## Ge2ScBiSeTe4 (space group Cm)
PET-OMat-S (machine-learned potential) results
formation energy: -0.42 eV/atom

## CdGeI4 (space group Pm)
PBE+D3(BJ) results
formation energy: -0.77 eV/atom

## alpha-Na2MgPb
WC results
remark: doubtful: it includes the strain energy of another functional's geometry
formation energy: -0.16 eV/atom

## WMo2S6 (space group Cm), sheet, 1 layer
PBE+D3(BJ) results
formation energy: -0.89 eV/atom

## NaCaHSiO4 (space group P21)
MACE-MPA-0+D3(BJ) (machine-learned potential) results
formation energy: -2.67 eV/atom

## ScNbPS2 (space group R3m)
DFT-PBE results
remark: doubtful: it includes the strain energy of another functional's geometry
formation energy: -1.25 eV/atom

## In2Ga3AlP6 (space group Pm)
PET-OMat-S (machine-learned potential) results
formation energy: -0.37 eV/atom

## Sc6Se3Te2S4, sheet
DFT-PBE results
remark: doubtful: it includes the strain energy of another functional's geometry
formation energy: -1.66 eV/atom

## Zr3WTiC5 (space group R3m)
DFT-PBE results
formation energy: -0.71 eV/atom

## antiperovskite Rb3AuO (space group Pm-3m)
DFT-PBEsol results
formation energy: -0.62 eV/atom

## ZrPtSi2 (space group Pmc21)
DFT-PBEsol results
formation energy: -0.66 eV/atom

## Al6P3SbAs2 (space group Pm)
DFT-r2SCAN results
formation energy: -0.59 eV/atom

## In4AlSb5 (space group Imm2)
PET-MAD-S 1.6+D3(BJ) (machine-learned potential) results
formation energy: -0.21 eV/atom

## SnSiO4 (space group Pmn2_1)
DFT-PBE results
formation energy: -1.88 eV/atom

## Ta2WPtSiGe3 (space group Pm)
PET-OMat-S (machine-learned potential) results
formation energy: -0.02 eV/atom

## Mg4Zn3O7 (space group R3m)
DFT-PBE results
formation energy: -2.11 eV/atom

## Bi8O8TeSe3 (space group C2/m)
DFT-PBEsol results
formation energy: -1.00 eV/atom

## bismuth oxyselenide (space group I4/mmm)
DFT-PBEsol results
formation energy: -1.01 eV/atom
measured: formation enthalpy -438 kJ/mol (give or take 0.035, at 298 K, from decomposition pressures)

## SnHfS3 (space group Pnma)
PET-MAD-S 1.6 (machine-learned potential) results
formation energy: -1.32 eV/atom

## In3GaAlP4As (space group Cm)
PET-OMat-S+D3(BJ) (machine-learned potential) results
formation energy: -0.28 eV/atom

## monoclinic Nb6C5
DFT-PBEsol results
formation energy: -0.72 eV/atom

## In2O3 (space group Pbcn)
DFT-PBEsol results
remark: doubtful: it includes the strain energy of another functional's geometry
formation energy: -1.63 eV/atom
measured: In2O3 (Ia-3): formation enthalpy -930.9 kJ/mol (298 K)

## Li4GeS2O2 (space group Cmcm)
DFT (LDA) results
formation energy: -1.59 eV/atom

## Hf3TiSe8 (space group C2/m), nanosheet, 1-layer
DFT (LDA) results
remark: doubtful: it includes the strain energy of another functional's geometry
formation energy: -1.20 eV/atom

## AlIn3P4 (space group P-43m)
MS2 results
remark: doubtful: it includes the strain energy of another functional's geometry
formation energy: -0.37 eV/atom

## Hf6ZrN7 (space group C2/m)
PET-OMAD-S (machine-learned potential) results
formation energy: -1.94 eV/atom

## In2Ga4PSb5 (space group Pm)
SevenNet-l3i5 (machine-learned potential) results
formation energy: -0.16 eV/atom

## Hg7SeSTe5 (space group Cm)
MACE-MPA-0+D3(BJ) (machine-learned potential) results
formation energy: -0.11 eV/atom

## K2PtSi2 (space group P-3m1)
revPBE results
remark: doubtful: it includes the strain energy of another functional's geometry
formation energy: -0.05 eV/atom

## SnGeBi4Te8 (space group Cm), nanosheet, 1-layer
DFT (LDA) results
remark: doubtful: it includes the strain energy of another functional's geometry
formation energy: -0.14 eV/atom

## Heusler ScCu2In
MACE-MPA-0 (machine-learned potential) results
formation energy: -0.32 eV/atom

## Hg4ZnCdTe6 (space group C2)
WC results
remark: doubtful: it includes the strain energy of another functional's geometry
formation energy: -0.15 eV/atom